According to r2SCAN, wurtzite-derived orthorhombic ZnSnN2 (Pna2_1) has a κ_L along the highest-κ direction at 300 K (r2SCAN, BTE) of 46.81 W m-1 K-1. At the r2SCAN level, Sr2Bi2O2S3 (C2/m) shows a κ_L along the highest-κ direction at 300 K (r2SCAN, BTE) of 2.83 W m-1 K-1. According to r2SCAN+rVV10, Bi2Te2S (R-3m) has a κ_L along the highest-κ direction at 300 K (r2SCAN, BTE) of 2.88 W m-1 K-1. According to r2SCAN, trigonal Ba2MgH6 (P-3m1) has a κ_L along the highest-κ direction at 300 K (r2SCAN, BTE) of 6.24 W m-1 K-1. At the r2SCAN level, Sr3Ga2Ge4O14 (C2) shows a κ_L along the highest-κ direction at 300 K (r2SCAN, BTE) of 2.46 W m-1 K-1. At the r2SCAN level, tetragonal LuPaO4 (P4/mmm) shows a κ_L along the highest-κ direction at 300 K (r2SCAN, BTE) of 10.92 W m-1 K-1. In the lab, ZnIn2Te4 (I-4) shows a thermal conductivity of 2.1 W/(m K) (300 K). At the r2SCAN level, defect chalcopyrite ZnIn2Te4 shows a κ_L along the highest-κ direction at 300 K (r2SCAN, BTE) of 3.66 W m-1 K-1, an isotropic average of the lattice thermal conductivity tensor at 300 K without isotopic disorder (phonon Boltzmann equation, r2SCAN meta-GGA) of 3.68 W m-1 K-1, a four-phonon (4ph) share of scattering among the phonons responsible for heat transport at 300 K from the Peierls–Boltzmann equation in r2SCAN of 10.0 %, a r2SCAN BTE mean free path Λ_50 at 50% thermal conductivity accumulation at 300 K of 79.6 nm, a lattice thermal conductivity along the a axis at 300 K from the Boltzmann transport equation with r2SCAN of 3.61 W m-1 K-1 and a r2SCAN lattice thermal conductivity κ_L in the b direction at 300 K from the phonon Boltzmann equation of 3.61 W m-1 K-1. At the r2SCAN level, chalcopyrite AgGaS2 (I-42d) shows a κ_L along the highest-κ direction at 300 K (r2SCAN, BTE) of 1.09 W m-1 K-1. At the r2SCAN+rVV10 level, orthorhombic Cd2ZnS3 (Cmc2_1) (temperature: 300) shows a κ_L along the highest-κ direction at 300 K (r2SCAN, BTE) of 8.14 W m-1 K-1, an isotropic average of the lattice thermal conductivity tensor at 300 K without isotopic disorder (phonon Boltzmann equation, r2SCAN meta-GGA) of 8.02 W m-1 K-1, a four-phonon (4ph) share of scattering among the phonons responsible for heat transport at 300 K from the Peierls–Boltzmann equation in r2SCAN of 25.2 %, a r2SCAN BTE mean free path Λ_50 at 50% thermal conductivity accumulation at 300 K of 139.5 nm, a lattice thermal conductivity along the a axis at 300 K from the Boltzmann transport equation with r2SCAN of 7.34 W m-1 K-1 and a r2SCAN lattice thermal conductivity κ_L in the b direction at 300 K from the phonon Boltzmann equation of 7.78 W m-1 K-1. According to r2SCAN, InNbO4 (C2/m) has a κ_L along the highest-κ direction at 300 K (r2SCAN, BTE) of 9.04 W m-1 K-1. According to r2SCAN+rVV10, tetragonal Cd4Te2SeS (I-42m) has a κ_L along the highest-κ direction at 300 K (r2SCAN, BTE) of 3.49 W m-1 K-1. According to r2SCAN+rVV10, MgHgTe2 (R3m) has a κ_L along the highest-κ direction at 300 K (r2SCAN, BTE) of 1.75 W m-1 K-1. According to r2SCAN+rVV10, CsAgZrTe3 (Cmc21) (temperature: 300) has a κ_L along the highest-κ direction at 300 K (r2SCAN, BTE) of 1.27 W m-1 K-1, an isotropic average of the lattice thermal conductivity tensor at 300 K without isotopic disorder (phonon Boltzmann equation, r2SCAN meta-GGA) of 0.82 W m-1 K-1, a four-phonon (4ph) share of scattering among the phonons responsible for heat transport at 300 K from the Peierls–Boltzmann equation in r2SCAN of 11.8 %, a r2SCAN BTE mean free path Λ_50 at 50% thermal conductivity accumulation at 300 K of 12.7 nm, a lattice thermal conductivity along the a axis at 300 K from the Boltzmann transport equation with r2SCAN of 1.27 W m-1 K-1 and a r2SCAN lattice thermal conductivity κ_L in the b direction at 300 K from the phonon Boltzmann equation of 0.43 W m-1 K-1. According to r2SCAN, thorite (ThSiO4) has a κ_L along the highest-κ direction at 300 K (r2SCAN, BTE) of 17.77 W m-1 K-1. According to r2SCAN+rVV10, trigonal Mg2ZnAs2 (P3m1) has a κ_L along the highest-κ direction at 300 K (r2SCAN, BTE) of 2.38 W m-1 K-1. At the r2SCAN+rVV10 level, orthorhombic SrCaMgP2 (Cmc2_1) shows a κ_L along the highest-κ direction at 300 K (r2SCAN, BTE) of 4.44 W m-1 K-1.